Measurements on AgSrAs (P63/mmc) find a Debye temperature of 220 K (single crystal, calorimetric, low-temperature Cp/T fit with T^3 and T^5 terms). MACE-MPA-0 (machine-learned potential) predicts that hexagonal AgSrAs (P63/mmc) has a C44 of 27.11 GPa, a Poisson's ratio from the Hill-averaged bulk and shear moduli of 0.244, a longitudinal wave velocity of the polycrystalline aggregate of 3.877 km/s, a shear sound speed (polycrystalline) of 2.257 km/s and an elastic-constant Debye temperature T_D of 253.3 K.